First-principles data

* SrH<sub>2</sub>PbO<sub>2</sub>BrCl in #8, uniaxial [100] strain of +3%, laterally clamped: DFT-PBEsol calculated smallest direct gap 3.220 eV
* SiAsS in #2, ε_[100] = +1.2%, uniaxial: HSE06+D3 calculated smallest direct gap 2.652 eV, energy relative to the unstrained cell 0.132 meV/atom, uniaxial stress, positive in tension 0.268 GPa
* Ca<sub>2</sub>SrBr<sub>6</sub> in #189: DFT-HSE06 calculated smallest direct gap 5.032 eV
* Al3P2As in I-4m2: WC calculated smallest direct gap 1.783 eV
* In5P4Sb in I-4: DFT-HSE06 calculated smallest direct gap 1.069 eV
* KGeAs in #156: DFT-HSE06 calculated smallest direct gap 0.755 eV
* ScGaF<sub>6</sub> in #225: GW (G₀W₀@HSE06) calculated smallest direct gap 11.59 eV
* Rb<sub>3</sub>As in #225: MS0 calculated smallest direct gap 1.171 eV
* HfS<sub>3</sub> in #11, ε_[010] = +3%, uniaxial: TASK calculated smallest direct gap 2.122 eV [measured: HfS3 (monoclinic ZrSe3-type, P21/m): smallest direct gap 2.3 eV (nanostructure, UV-vis-NIR absorption)]
* AgAuBr<sub>2</sub>Cl<sub>2</sub> in #2, -3% biaxial strain parallel to (001): HSE06+D3(BJ) calculated smallest direct gap 1.372 eV
* CaSnO<sub>3</sub> in #63, ε_[100] = +2%, uniaxial: LMBJ calculated smallest direct gap 4.454 eV
* rock salt BaO in #225, ε_[001] = +2.4%, uniaxial: PBEsol+SOC calculated smallest direct gap 1.752 eV [measured: unstrained BaO (NaCl type, Fm-3m): smallest direct gap 3.98 eV (single crystal, 2 K, direct gap at X point)]
* rhombohedral Bi2Te3 in R-3m, at 6 GPa: r2SCAN+rVV10 calculated smallest direct gap 0.362 eV [measured: Bi2Te3 (R-3m) at ambient pressure: smallest direct gap 0.18 eV]
* ZrSn3S6Se2 in C2/m: AK13 calculated smallest direct gap 1.232 eV
* SrHfO<sub>3</sub> in #63: DFT-HSE06 calculated smallest direct gap 5.610 eV [measured: SrHfO3 (Pnma): band gap 6.1 eV (film, spectroscopic ellipsometry)]
* ordered Mg<sub>0.4</sub>Zn<sub>0.6</sub>S<sub>0.6</sub>Se<sub>0.4</sub> in #160: r2SCAN+D3(BJ) calculated smallest direct gap 2.175 eV
* CaSnF<sub>6</sub> in #149: r2SCAN+D3(BJ) calculated smallest direct gap 6.644 eV
* ordered BaZn<sub>0.75</sub>Hg<sub>0.25</sub>As in #1, lattice fixed to that of Ca<sub>4</sub>Zn<sub>3</sub>HgAs<sub>4</sub>: DFT-HSE06 calculated smallest direct gap 0.780 eV
* ZrSi<sub>2</sub>O<sub>6</sub> in #162: GW (G₀W₀@r2SCAN) calculated smallest direct gap 6.247 eV
* hexagonal La<sub>2</sub>O<sub>3</sub> in #164: r2SCAN0 calculated smallest direct gap 6.494 eV [measured: La2O3 (C-form, Ia-3): optical gap 5.6 eV (film, onset of strong absorption, UV absorption edge)]
* ordered Ga<sub>0.8</sub>Al<sub>0.2</sub>Sb<sub>0.6</sub>As<sub>0.4</sub> in #44: evGW@r2SCAN calculated smallest direct gap 1.225 eV
* NaNbO<sub>3</sub> in #99: DFT-PBEsol calculated smallest direct gap 2.580 eV [measured: NaNbO3 (Pbcm): smallest direct gap 4.45 eV (295 K, spectroscopic ellipsometry)]
* Li2Na2HfTe4 in C222: DFT-HSE06 calculated smallest direct gap 3.538 eV
* CsKS in #216: r2SCANh calculated smallest direct gap 3.395 eV